DFT results

crystal  symmetry  case  method  remark  result  experiment
Na1 Sc1 Te2  P-3m1  -  DFT-PBEsol  -  C13 19.14 GPa; C33 57.29 GPa; C44 20.23 GPa; Poisson's ratio (Hill) 0.250; aggregate compressional wave velocity V_P 3.657 km s⁻¹; polycrystalline shear wave velocity 2.110 km s⁻¹  -
stannite-type Ag2ZnGeS4  -  -  DFT-PBEsol  -  C33 101.9 GPa; C44 29.25 GPa; highest Γ-point phonon frequency of the simulation cell 367.1 cm⁻¹; Poisson's ratio (Hill) 0.359; aggregate compressional wave velocity V_P 4.549 km s⁻¹; polycrystalline shear wave velocity 2.133 km s⁻¹  -
BSb  P42/mnm  -  optB88-vdW  -  minimum optical phonon frequency ω_min at the Γ point (imaginary modes negative) 29.18 cm⁻¹  -
Zn2STe  P3m1  -  DFT-r2SCAN  -  volume 23.9 Å3/atom  -
ZrSn2S2Se4  P3m1  +2.4% uniaxial strain along [0001]  HSEsol  -  computed E_gap 1.14 eV  -
Cu1 In1 Sn2  P4/mmm  -  PET-OMAD-S (machine-learned potential)  doubtful: it relaxed to a cell whose proportions differ from the given one's by over 8%  C11 63.62 GPa; C12 65.22 GPa; C13 52.78 GPa; C33 62.76 GPa; C44 11.66 GPa  -
Br1 Cl1 I4 Rb2 Zr1  I4mm  -  mBEEF  -  E_form -1.69 eV atom⁻¹  -
Ba1 Pd1 Sr1 Zn1  R3m  same cell size and shape as BaSrPdAl  mBEEF  -  DOS within ~0.2 eV of E_F 0.668 states/eV per atom  -
O4 Rb2 Te1  I-42m  -  SCAN+rVV10  -  volume 28.8 Å3/atom  -
Ba2 Bi1 In1 O6  R-3  -  MACE-MPA-0 (machine-learned potential)  doubtful: the cell is unstable against strain in DFT  C11 153.9 GPa; C12 113.2 GPa; C13 64.82 GPa; C33 178.1 GPa; C44 35.45 GPa  -
Ag2LiRhH6  P-3m1  -  optB88-vdW  -  elastic Debye temperature θ_D 184.5 K  -
O2 Pt1 Rb2  Immm  -  DFT-PBEsol  -  polycrystalline shear wave velocity 1.875 km s⁻¹; elastic Debye temperature θ_D 239.3 K  -
As1 Na3 Sb2 Sr3  P-62m  under 6 GPa  DSH  -  computed E_gap 1.90 eV  -
B1 Cu2 In1 Se4  I-4  -  WC  -  direction-averaged hole mass m_h (harmonic mean) 0.186 m_0  -
Ag3 Au1 In2 Y6  I4mm  -  DFT-r2SCAN  -  volume 24.6 Å3/atom  -
Al2 As3 Ga2 P1  P3m1  -  DFT (LDA)  -  volume 21.7 Å3/atom  -
PbTiS2Se2  P3m1  -  rVV10  -  volume 23.9 Å3/atom  -
Ti3S2Se4  P-3m1  -  DFT-HSE06  -  DOS within ~0.2 eV of E_F 0.143 states/eV per atom  -
Sn3Ge3Se2Te4  Cm  -  rev-vdW-DF2  doubtful: the gap is so narrow that the bands may be inverted  CBM effective mass 0.22 m_0  -
Cs2 Pb2 Se4 Sr1  C2/m  -1% biaxial strain parallel to (001)  DD-RSH-CAM  -  computed lowest direct bandgap 2.119 eV  -
Cl2 Cs2 I2 Mg1  I4/mmm  -0.75% uniaxial strain parallel to [100]  PET-MAD-S 1.6 (machine-learned potential)  -  volume 37.1 Å3/atom  -
N1 Zn2  Pnnm  -  BLYP  doubtful: it includes the strain energy of another functional's geometry  E_form 0.42 eV atom⁻¹  -
Z-phase TaCrN  P4/nmm  +1% biaxial strain in the (100) plane  DFT-r2SCAN  -  DOS within ~0.2 eV of E_F 0.338 states/eV per atom; ΔE vs. the undeformed cell 3.927 meV/atom; mean in-plane stress (negative in compression) 5.654 GPa  -
In1 Lu1 O1 S1  Cmme  -  DFT-HSE06  -  E_form -1.86 eV atom⁻¹  -
Ir2 Mo1 Ti3  Cmmm  -  DFT-r2SCAN  without LO-TO splitting  top zone-centre optical mode 296 cm⁻¹  -
Au2 S1  Pn-3m  +1.6% axial strain along [111] at fixed cross-section  DFT-r2SCAN  -  ΔE vs. the undeformed cell 1.638 meV/atom; σ (uniaxial, tension positive) 1.371 GPa  -
Ni3 Si1 Zn3  R-3m  -  rev-vdW-DF2  -  volume 12.9 Å3/atom  -
Cs2 Se1  Fdd2  -  PBEsol+D3  -  computed E_gap 1.95 eV  -
Fe1 P2 Rh1 Sr1  I-4m2  -  DFT-HSE06  -  C33 113.0 GPa; C44 37.89 GPa; Poisson's ratio (Hill) 0.253; aggregate compressional wave velocity V_P 5.493 km s⁻¹; polycrystalline shear wave velocity 3.161 km s⁻¹; elastic Debye temperature θ_D 404.4 K  -
Ag2 Ga2 La1 Sr1  P-3m1  +1.2% uniaxial strain parallel to [11-20]  DFT-HSE06  -  computed E_gap 0.00 eV  -
As5 Ga2 In3  Imm2  -  HISS  -  direction-averaged hole mass m_h (harmonic mean) 0.134 m_0  -
body-centered tetragonal In  -  -1% uniaxial strain parallel to [001]  PET-OMat-S (machine-learned potential)  -  volume 27.4 Å3/atom  unstrained In (I4/mmm): volume 26.02 Å³/atom (diffraction)